Simulation summary

crystal  space group  case  theory  remark  result  lab value
HfTiO4  C2/m  +3% biaxial strain in the (001) plane  SevenNet-l3i5 (machine-learned potential)  -  strain-induced change in total energy 23.29 meV atom⁻¹; average in-plane normal stress (+ tensile, − compressive) 8.805 GPa  -
InGaAl2O6  Cm  -  DFT-PBEsol  -  hole effective mass (harmonic mean over directions) 4.094 m₀; Hill shear modulus 44.08 GPa; VRH Young's modulus 119.8 GPa; ν (Hill average) 0.359; longitudinal wave velocity of the polycrystalline aggregate 6.234 km/s  -
monoclinic ordered Ge0.125Si0.875C  Cm, No. 8  -  TPSS  doubtful: it includes the strain energy of another functional's geometry  E_f -0.27 eV atom⁻¹  -
alpha-cristobalite silicon(IV) oxide  P41212, No. 92  -0.75% biaxial strain in the (001) plane  non-SCC DFTB (tight binding)  -  volume 13.3 Å^3/atom  unstrained SiO2 (P41212): volume = 14.27 Å³/atom (296 K, diffraction)
orthorhombic Ni3Co3Fe2  Pmmm, No. 47  -  DFT-PBE  -  mean density of states in a window of roughly ±0.2 eV centred on E_F 0.845 states/eV per atom; spin polarization ratio near the Fermi energy -63.39 %; maximum site-projected spin moment 2.706 Bohr magnetons  -
tetragonal PbSrBa2O  P4/mmm, No. 123  +3.6% biaxial strain in the (001) plane, other dimensions held  PET-MAD-S 1.6 (machine-learned potential)  -  minimum optical phonon frequency ω_min at the Γ point (imaginary modes negative) 41.49 cm⁻¹  -
cubic strontium titanium trioxide  -  -  DFT-PBEsol  doubtful: it includes the strain energy of another functional's geometry  energy per atom referenced to the P63/mmc structure -46.63 meV atom⁻¹  -
trigonal AlIn2As2Sb  P3m1, No. 156  -  SCAN  -  volume 28.2 Å^3/atom  -
rhombohedral ScAlO3 (scandium orthoaluminate)  R32, No. 155  +0.75% biaxial strain in the (10-10) plane  PET-OMAD-S (machine-learned potential)  -  strain-induced change in total energy 1.269 meV atom⁻¹; average in-plane normal stress (+ tensile, − compressive) 2.648 GPa  -
cubic PbSnO3 (lead metastannate)  Pm-3m, No. 221  on the lattice of BaSnO3  DFT-PBE  -  Hill shear modulus 69.93 GPa; VRH Young's modulus 174.7 GPa; c11 208.7 GPa; c12 69.60 GPa; c44 70.19 GPa  -
tetragonal ordered Ba0.5Sr0.5TiO3  P4/mmm, No. 123  +3.6% biaxial strain in the (110) plane  PET-OMat-S (machine-learned potential)  -  volume 13.3 Å^3/atom  -
tetragonal CuIr  P4/mmm, No. 123  -  MACE-MPA-0 (machine-learned potential)  -  c44 110.7 GPa; ν (Hill average) 0.363; longitudinal wave velocity of the polycrystalline aggregate 4.369 km/s; polycrystalline shear wave velocity 2.027 km/s; Debye temperature from elastic constants 286.9 K  -
tetragonal VNb4Si  P4/mcc, No. 124  -  DFT (r2SCAN)  doubtful: it includes the strain energy of another functional's geometry  E_f -0.15 eV atom⁻¹  -
LuY  Pm-3m  -  DFT-PBEsol  -  E_f 0.13 eV atom⁻¹  -
orthorhombic Ti2MnO5  Cmcm, No. 63  -  PBE+U  -  E_f -3.15 eV atom⁻¹  -
hexagonal Sn2Fe3V3  P-6m2, No. 187  +4.5% uniaxial strain along [0001]  DFT-PBE  -  net magnetic moment μ 0.78 μB/atom  -